{"compound": "UTl₂GeSe₄", "space_group": "P2/m", "method": "r²SCAN+rVV10 shifted to the HSE06 gap", "refractive index at 589 nm at 4° to the c axis": 3.44, "principal refractive index at 589 nm (axis close to the bc-plane normal)": 3.49, "index of refraction along b at a wavelength of 589 nm": 3.78}
{"compound": "CsPrSe₂O₈", "space_group": "P3̄", "method": "r²SCAN shifted to the HSE06 gap", "ordinary-ray index of refraction at a wavelength of 589 nm": 1.62, "refractive index along the c axis at 589 nm": 1.65}
{"compound": "RaMn2O(PO4)2", "space_group": "C2", "method": "r²SCAN+U shifted to the HSE06 gap", "index of refraction along b at a wavelength of 589 nm": 1.79, "refractive index at 589 nm at 40° to the c axis": 1.85, "refractive index n at 47° from [100] (λ = 589 nm)": 1.89}
{"compound": "C₁₀H₁₂CuN₆S₂", "space_group": "P2₁/c", "method": "r²SCAN+rVV10 shifted to the HSE06 gap", "refractive index at 589 nm at 33° to the c axis": 1.68, "index of refraction along b at a wavelength of 589 nm": 1.69, "refractive index n at 29° from [100] (λ = 589 nm)": 1.98}
{"compound": "SnN₂S₂", "space_group": "C2/m", "method": "r²SCAN+rVV10 shifted to the HSE06 gap", "index of refraction at 589 nm almost perpendicular to the ab-plane": 2.17, "index of refraction along b at a wavelength of 589 nm": 2.36, "refractive index n at 7° from [100] (λ = 589 nm)": 2.39}
{"compound": "TiCsSe₃", "space_group": "P1̄", "method": "r²SCAN+rVV10 shifted to the HSE06 gap", "589 nm refractive index along an indicatrix axis inclined at 13° to b": 2.61, "refractive index at 589 nm at 9° to the c axis": 3.27, "refractive index n at 20° from [100] (λ = 589 nm)": 4.70}
{"compound": "SbO₂F", "space_group": "C2/c", "method": "r²SCAN shifted to the HSE06 gap", "principal refractive index at 589 nm (axis close to the bc-plane normal)": 1.76, "index of refraction along b at a wavelength of 589 nm": 1.93, "refractive index at 589 nm at 8° to the c axis": 2.02}
{"compound": "PdCs₂H₄", "space_group": "P4₂/mnm", "method": "r²SCAN+rVV10 shifted to the HSE06 gap", "ordinary-ray index of refraction at a wavelength of 589 nm": 1.79, "refractive index along the c axis at 589 nm": 1.81}
{"compound": "Bi₂CaBa₃O₉", "space_group": "Immm", "method": "r²SCAN shifted to the HSE06 gap", "refractive index n along [100] at λ = 589 nm": 2.24, "index of refraction along b at a wavelength of 589 nm": 2.30, "refractive index along the c axis at 589 nm": 2.26}
{"compound": "TaAmBa₂O₆", "space_group": "R3̄", "method": "r²SCAN shifted to the HSE06 gap", "ordinary-ray index of refraction at a wavelength of 589 nm": 2.07, "refractive index along the c axis at 589 nm": 2.06}
{"compound": "Bi₂InRbCs₂", "space_group": "Ibam", "method": "r²SCAN shifted to the HSE06 gap with spin–orbit coupling", "refractive index n along [100] at λ = 589 nm": 2.87, "index of refraction along b at a wavelength of 589 nm": 2.88, "refractive index along the c axis at 589 nm": 3.11}
{"compound": "FeNaRbBr₄", "space_group": "P2₁", "method": "r²SCAN+U+rVV10 shifted to the HSE06 gap", "refractive index at 589 nm at 13° to the c axis": 1.77, "index of refraction along b at a wavelength of 589 nm": 1.77, "refractive index n at 31° from [100] (λ = 589 nm)": 1.78}
{"compound": "AlK₃P₂", "space_group": "P1̄", "method": "r²SCAN+rVV10 shifted to the HSE06 gap", "589 nm refractive index along an indicatrix axis inclined at 34° to b": 2.48, "refractive index n at 33° from [100] (λ = 589 nm)": 2.60, "refractive index at 589 nm at 25° to the c axis": 2.83}
{"compound": "TiFe₂Ba₃O₉", "space_group": "P3̄m1", "method": "r²SCAN+U shifted to the HSE06 gap", "ordinary-ray index of refraction at a wavelength of 589 nm": 4.04, "refractive index along the c axis at 589 nm": 4.07}
{"compound": "RuK₄H₆", "space_group": "R3̄c", "method": "r²SCAN shifted to the HSE06 gap", "ordinary-ray index of refraction at a wavelength of 589 nm": 1.86, "refractive index along the c axis at 589 nm": 1.87}
{"compound": "ScFeLi₂O₄", "space_group": "Imma", "method": "r²SCAN+U shifted to the HSE06 gap", "refractive index n along [100] at λ = 589 nm": 2.09, "index of refraction along b at a wavelength of 589 nm": 2.05, "refractive index along the c axis at 589 nm": 2.07}
{"compound": "PbCo₃P₄O₁₄", "space_group": "P2₁/c", "method": "r²SCAN+U shifted to the HSE06 gap", "index of refraction along b at a wavelength of 589 nm": 1.78, "refractive index n at 38° from [100] (λ = 589 nm)": 1.78, "refractive index at 589 nm at 16° to the c axis": 1.81}
{"compound": "FeGeOTe", "space_group": "Pbcm", "method": "r²SCAN+rVV10 shifted to the HSE06 gap", "refractive index n along [100] at λ = 589 nm": 3.41, "index of refraction along b at a wavelength of 589 nm": 6.22, "refractive index along the c axis at 589 nm": 6.67}
{"compound": "C₁₆H₁₄N₄O₆", "space_group": "C2/c", "method": "r²SCAN+rVV10 shifted to the HSE06 gap", "refractive index n at 32° from [100] (λ = 589 nm)": 1.54, "refractive index at 589 nm at 17° to the c axis": 2.05, "index of refraction along b at a wavelength of 589 nm": 2.19}
{"compound": "La3AgSnS7", "space_group": "P63", "method": "r²SCAN shifted to the HSE06 gap", "ordinary-ray index of refraction at a wavelength of 589 nm": 2.73, "refractive index along the c axis at 589 nm": 2.69}
{"compound": "LuFrO₂", "space_group": "P6₃/mmc", "method": "r²SCAN shifted to the HSE06 gap", "ordinary-ray index of refraction at a wavelength of 589 nm": 2.06, "refractive index along the c axis at 589 nm": 2.00}
{"compound": "ordered Mg₀.₅Zn₀.₅Te", "space_group": "Pna2₁", "method": "r²SCAN+rVV10 shifted to the HSE06 gap", "refractive index n along [100] at λ = 589 nm": 2.67, "index of refraction along b at a wavelength of 589 nm": 2.67, "refractive index along the c axis at 589 nm": 2.69}
{"compound": "KSbBrF₃", "space_group": "P1̄", "method": "r²SCAN shifted to the HSE06 gap", "refractive index n at 52° from [100] (λ = 589 nm)": 1.70, "589 nm refractive index along an indicatrix axis inclined at 35° to b": 1.87, "refractive index n at 40° from [100] (λ = 589 nm)": 1.91}
{"compound": "FeCuGdBaO₅", "space_group": "P4mm", "method": "r²SCAN+U shifted to the HSE06 gap", "ordinary-ray index of refraction at a wavelength of 589 nm": 2.45, "refractive index along the c axis at 589 nm": 2.11}
{"compound": "C₈H₉N₃S", "space_group": "P2₁", "method": "r²SCAN+rVV10 shifted to the HSE06 gap", "refractive index n at 15° from [100] (λ = 589 nm)": 1.67, "index of refraction along b at a wavelength of 589 nm": 1.97, "refractive index at 589 nm at 17° to the c axis": 2.20}
{"compound": "AgCs₂P₂O₇", "space_group": "Cc", "method": "r²SCAN shifted to the HSE06 gap", "refractive index n at 19° from [100] (λ = 589 nm)": 1.66, "index of refraction along b at a wavelength of 589 nm": 2.17, "refractive index at 589 nm at 38° to the c axis": 2.91}
{"compound": "GaPO₄", "space_group": "C222₁", "method": "r²SCAN shifted to the HSE06 gap", "refractive index n along [100] at λ = 589 nm": 1.56, "index of refraction along b at a wavelength of 589 nm": 1.55, "refractive index along the c axis at 589 nm": 1.57, "lab value": "GaPO4 (P3121): refractive index = 1.599 (single crystal, in the basal plane), refractive index = 1.611 (single crystal, along c)"}
{"compound": "Ag2IrF7", "space_group": "C2/c", "method": "r²SCAN shifted to the HSE06 gap", "index of refraction at 589 nm almost perpendicular to the ab-plane": 1.87, "index of refraction along b at a wavelength of 589 nm": 2.15, "refractive index n at 3° from [100] (λ = 589 nm)": 2.25}
{"compound": "RbSb₂O₈P", "space_group": "C2/c", "method": "r²SCAN shifted to the HSE06 gap", "refractive index n at 32° from [100] (λ = 589 nm)": 1.74, "refractive index at 589 nm at 26° to the c axis": 1.75, "index of refraction along b at a wavelength of 589 nm": 1.76}
{"compound": "SnRhTe", "space_group": "P2₁/c", "method": "r²SCAN shifted to the HSE06 gap", "index of refraction along b at a wavelength of 589 nm": 4.67, "refractive index n at 12° from [100] (λ = 589 nm)": 4.50, "refractive index at 589 nm at 15° to the c axis": 4.99}
{"compound": "UAc₂Rb₂Se₆", "space_group": "C2/m", "method": "r²SCAN+rVV10 shifted to the HSE06 gap", "refractive index n for 589 nm light polarised normal to (001)": 2.02, "refractive index n at 29° from [100] (λ = 589 nm)": 2.18, "589 nm refractive index along an indicatrix axis inclined at 29° to b": 2.19}
{"compound": "Cs2PoOF4", "space_group": "Cmcm", "method": "r²SCAN shifted to the HSE06 gap with spin–orbit coupling", "refractive index n along [100] at λ = 589 nm": 1.63, "index of refraction along b at a wavelength of 589 nm": 1.66, "refractive index along the c axis at 589 nm": 1.62}